DFT results

With DFT (r2SCAN), we obtain for the (010) surface plane of ordered SnS0.5Te0.5 (Cm) (slab thickness = 4.3 Å) an E_vac − E_CBM of 3.60 eV. With MS2, we obtain for the (100) surface of SnGeSi4 (Imm2) (8.1 Å film, hydrogen-capped) an E_vac − E_CBM of 3.45 eV. With HSE06@PBE, we obtain for the (11-20) surface of In3P2As (P3m1) (4.2 Å film) an E_vac − E_CBM of 3.34 eV. With DFT (PBEsol), we obtain for the (100) surface of rutile MgF2 (P42/mnm) (4.6 Å film) an E_vac − E_CBM of 2.95 eV. Calculations on the (11-20) surface of Ga2AlAs2Sb (P3m1) (6.3 Å film) with hybrid DFT (HSE06) yield an E_vac − E_CBM of 4.55 eV. Calculations on the (110) surface plane of hafnium(IV) silicate (I41/amd) (slab thickness = 9.4 Å) with DFT (PBE) yield an E_vac − E_CBM of 3.50 eV. With DFT (PBEsol), we obtain for the (100) surface of KAg2AsO4 (I-42m) (11.8 Å film) an E_vac − E_CBM of 4.73 eV. With hybrid DFT (HSE06), we obtain for a nanosheet of CdCl2-type cobaltous chloride (R-3m) (2-layer stack) (remark: doubtful: the differences between the cells may be largely numerical noise or rounding) an E_vac − E_CBM of 4.01 eV. Calculations on the (11-20) surface plane of yttrium monoaluminate (R-3c) (slab thickness = 10.5 Å) with DFT (r2SCAN) yield an E_vac − E_CBM of 2.06 eV. Calculations on the (11-20) surface plane of ordered Mg0.5Zn0.5O (R-3m) (slab thickness = 4.6 Å) with PBE0@PBE yield an E_vac − E_CBM of 3.53 eV. With DFT (PBEsol), we obtain for a nanosheet of W3S4Se2 (remark: doubtful) an E_vac − E_CBM of 4.04 eV. Calculations on a nanosheet of hexagonal gallium monosulfide (2-layer stack) with rev-vdW-DF2 yield an E_vac − E_CBM of 4.13 eV. Calculations on the (11-20) surface plane of CaCdGeP2 (P63mc) (slab thickness = 5.9 Å) with DFT (PBEsol) yield an E_vac − E_CBM of 4.63 eV. When KCl (Fm-3m) is measured, the electron affinity is 0.6 eV (published photoelectric threshold minus luminescence-excitation gap). Calculations on the (110) surface plane of B1 muriate of potash (slab thickness = 13.5 Å) with SCAN yield an E_vac − E_CBM of 1.06 eV. Calculations on the (11-20) surface plane of ordered Mg0.5Zn0.5Te (P3m1) (slab thickness = 6.6 Å) with HSE06@PBE yield an E_vac − E_CBM of 3.08 eV. With PBE+D3, we obtain for the (11-20) surface plane of ordered Sn0.25Ge0.75 (R3m) (4.2 Å thick hydrogen-passivated film) an E_vac − E_CBM of 3.29 eV. With DFT (PBE), we obtain for a nanosheet of SnBiSbTe4 an E_vac − E_CBM of 4.38 eV. Calculations on the (100) surface of Pb3Se2Te (Immm) (8.9 Å film) with PW91 yield an E_vac − E_CBM of 3.61 eV. Calculations on the (100) surface plane of Zn6SeTe5 (C2) (slab thickness = 12.7 Å) with HSE06@PBE yield an E_vac − E_CBM of 3.25 eV. Calculations on the (10-11) surface plane of epsilon-diindium trisulfide (slab thickness = 8.2 Å) with DFT (PBE) yield an E_vac − E_CBM of 5.28 eV. With DFT (r2SCAN), we obtain for the (11-20) surface plane of Pb3SSe2 (P-3m1) (slab thickness = 8.7 Å) an E_vac − E_CBM of 3.40 eV. Calculations on the (11-20) surface plane of ordered AlP0.5Sb0.5 (P3m1) (slab thickness = 14.3 Å) with DFT (PBEsol) yield an E_vac − E_CBM of 4.12 eV. With PBE+D3(BJ), we obtain for a nanosheet of ordered Bi2Te0.5S2.5 an E_vac − E_CBM of 5.29 eV. Calculations on a nanosheet of CdH2O2 with DFT-LDA yield an E_vac − E_CBM of 2.40 eV. With r2SCAN+rVV10, we obtain for a nanosheet of Hf4P2SeS3Cl2 (remark: doubtful) an E_vac − E_CBM of 5.13 eV. Measurements on GeSe (Pnma) find an electron affinity of 4.27 eV (ionisation energy less the band gap). Calculations on a nanosheet of alpha-germanium(II) selenide (Pnma) (2-layer stack) with rev-vdW-DF2 yield an E_vac − E_CBM of 3.73 eV. With vdW-DF-cx, we obtain for the (11-20) surface plane of MgSnAs2 (R3m) (slab thickness = 4.3 Å) an E_vac − E_CBM of 4.24 eV. Calculations on a nanosheet of W2CrMoO12 (Cm) (2-layer stack) with r2SCAN+rVV10 (remark: doubtful) yield an E_vac − E_CBM of 6.91 eV. With hybrid DFT (HSE06), we obtain for the (100) surface of BaTe3 (P-421m) (11.9 Å film) an E_vac − E_CBM of 3.90 eV. With HSE06@PBE, we obtain for the (010) surface plane of ordered Sn0.5Ge0.5O2 (Cmmm) (slab thickness = 9.8 Å) an E_vac − E_CBM of 6.07 eV. Calculations on a nanosheet of Re3S4Cl (P-1) (1L nanosheet) with PBE+D3(BJ) yield an E_vac − E_CBM of 5.28 eV. Calculations on the (11-20) surface plane of ilmenite-type magnesium metastannate (R-3) (slab thickness = 10.7 Å) with hybrid DFT (HSE06) yield an E_vac − E_CBM of 5.05 eV.